DFT results

| crystal | space group | system | method | remark | volume per atom [Å³/atom] | experiment |
|---|---|---|---|---|---|---|
| cubic CaLi₂Si | Fm3̄m, no. 225 | - | MACE-MPA-0 (machine-learned potential) | - | 18.1 | - |
| orthorhombic MoWO₆ | Imma, no. 74 | -1.5% isotropic strain within the (001) plane | PET-MAD-S 1.6 (machine-learned potential) | - | 13.9 | - |
| tetragonal Sn₂N | I4₁/amd, no. 141 | - | MACE-MPA-0 (machine-learned potential) | doubtful: it relaxed to a cell whose proportions differ from the given one's by over 8% | 19.3 | - |
| tetragonal YOCl | P4/nmm | - | PET-OMat-S+D3(BJ) (machine-learned potential) | - | 16.6 | volume 16.75 Å³/atom (diffraction) |
| monoclinic Ni₃PtSi₄ | Pm, no. 6 | - | r2SCAN+rVV10 | - | 12.6 | - |
| tetragonal ZrHfSe₄ | P4̄m2, no. 115 | - | r2SCAN meta-GGA | - | 23.9 | - |
| tetragonal TiPb₉O₁₁ | P4, no. 75 | - | PET-OMat-S+D3(BJ) (machine-learned potential) | - | 18.4 | - |
| orthorhombic Ti₂ZrHfO₈ | C222, no. 21 | -2% isotropic strain within the (100) plane | vdW-DF | - | 13.2 | - |
| CuPt-ordered In2PAs | R3m | - | r2SCAN meta-GGA | - | 27.1 | - |
| monoclinic Ge₂Bi₂Te₅ | Cm, no. 8 | - | DFT (PBEsol) | - | 31.3 | - |
| MnCl2 | P-3m1 | - | rev-vdW-DF2 | not the ground state | 22.3 | - |
| cuprite-type Ag₂O | - | - | BLYP | - | 19.9 | volume 17.98 Å³/atom (diffraction) |
| W5Mo2N7 | P-6m2 | - | LAK | - | 10.4 | - |
| tetragonal Ni₂Ru₃CoSi₃ | I4̄m2, no. 119 | - | SevenNet-l3i5 (machine-learned potential) | - | 13.7 | - |
| hexagonal Mo | P6₃/mmc, no. 194 | - | PBE+SOC | - | 16.2 | Mo (Im-3m): volume 15.57 Å³/atom (diffraction) |
| rhombohedral V₃TaN₄ | R3̄m, no. 166 | - | DFT (PBE) | - | 9.3 | - |